Within LDA, the Fe2CoCu(110) surface in Pmmm, No. 47 (thickness t = 8.0 Å) is found to have a max. atomic spin moment ms of 2.478 μB.
Fe substituting for Al (site 2 of 4) in Al4Se3S in P3m1 (1 in 16) was studied in vdW-DF-cx, where its max. atomic spin moment ms equals 2.912 μB.
Within HSE06, Mn at the Cd position in CdTe (1 of 16 replaced) is found to have a max. atomic spin moment ms of 4.423 μB.
Within HSE03, MnTe in P-3m1, No. 164 is found to have a max. atomic spin moment ms of 4.338 μB. Experimentally, MnTe (NiAs type, P63/mmc) has an ordered moment of 5 μB (for Mn).
A neutral P vacancy in B3 AlP (54 atoms per supercell) was studied in PBE+D3(BJ), where its max. atomic spin moment ms equals 0.183 μB.
InSbNi2O6 in R3 was studied in PBE+U (remark: not the ground state), where its max. atomic spin moment ms equals 1.808 μB. In experiments on it, the ordered moment is 1.89 μB (trigonal corundum-related Ni3TeO6 type, for Ni, 1.7 K, neutron powder diffraction).
SrCu2B2O6 in I4/mcm, No. 140 was studied in PBE (remark: not the ground state), where its max. atomic spin moment ms equals 0.587 μB.
Within PBE, the (110) surface of inverse Heusler Mn2CoAl in F-43m (4.0 Å film) is found to have a max. atomic spin moment ms of 3.944 μB.
A two-dimensional (2D) nanosheet of MnZnCl4 was studied in PBEsol, where its max. atomic spin moment ms equals 4.422 μB.
N at the O position in α-quartz SiO2 (1 of 18 replaced) was studied in PBE (remark: doubtful), where its max. atomic spin moment ms equals 0.542 μB.
VSnS4 in C2/m, No. 12 was studied in HSE06, where its max. atomic spin moment ms equals 1.139 μB.
Within LDA, the perovskite CaMnO3(100) surface in Pnma, No. 62 (thickness t = 8.0 Å) (remark: not the ground state) is found to have a max. atomic spin moment ms of 2.918 μB.
Within PBEsol, Mn2CoZnF8 in P2/m, No. 10 is found to have a max. atomic spin moment ms of 4.489 μB.
Within PBE, P at the S position in NaCl-type BaS (1 of 16 replaced) is found to have a max. atomic spin moment ms of 0.781 μB.
ScVTa2O8 in Imm2, No. 44 was studied in RPBE, where its max. atomic spin moment ms equals 1.756 μB.
A neutral C interstitial in Fe3Co2Al in P4/mmm, No. 123 (24 atoms per supercell) was studied in PBEsol (remark: doubtful: the result may have an error that comes from the set-up or the analysis), where its max. atomic spin moment ms equals 2.466 μB.
Within HSE06, a neutral Li interstitial in ordered W0.5Mo0.5SeTe in P-6m2, No. 187 (24 atoms per supercell) is found to have a max. atomic spin moment ms of 0.195 μB.
TiBiSc2O6 in R3, No. 146 was studied in WC, where its max. atomic spin moment ms equals 0.202 μB.
Within WC, Li2MnN2 in P-3m1 is found to have a max. atomic spin moment ms of 2.733 μB.
Within PBEsol, N at the O position in Zn2HfO4 in I4_1/amd, No. 141 (1 of 16 replaced) is found to have a max. atomic spin moment ms of 0.344 μB.
A neutral H interstitial in rutile MnF2 in P4_2/mnm, No. 136 (24 atoms per supercell) was studied in PBE0 (remark: doubtful), where its max. atomic spin moment ms equals 4.631 μB.
Co at the Ru position in RuAsP in Pmn2_1, No. 31 (1 of 8 replaced) was studied in PBE, where its max. atomic spin moment ms equals 0.617 μB.
Within PBEsol, MnInAlO4 in Imma (remark: not the ground state) is found to have a max. atomic spin moment ms of 4.384 μB.
The (001) surface of naquite (FeSi) (thickness t = 4.4 Å) was studied in HSE06, where its max. atomic spin moment ms equals 2.755 μB.